PBEsol predicts that Sc3AlGa2N6 (space group C2/m) has a formation energy of -1.19 eV/atom.
RPBE gives YTaO4 (space group P21/c, No. 14) (remark: doubtful: it includes the strain energy of another functional's geometry) a formation energy of -3.04 eV/atom. In experiments on YTaO4 (M' monoclinic, P2/c), the formation enthalpy is -3.571 eV/atom (powder, 298 K, oxide melt solution calorimetry with literature oxide enthalpies).
SevenNet-0 (machine-learned potential) gives alpha-Al2O3 (space group R-3c) a formation energy of -3.04 eV/atom. When Al2O3 (R-3c) is measured, the formation enthalpy is -1675.7 kJ/mol (rhombohedral, 298 K).
PET-OMat-S (machine-learned potential) gives W2Cr2P3N (space group P3m1) a formation energy of -0.30 eV/atom.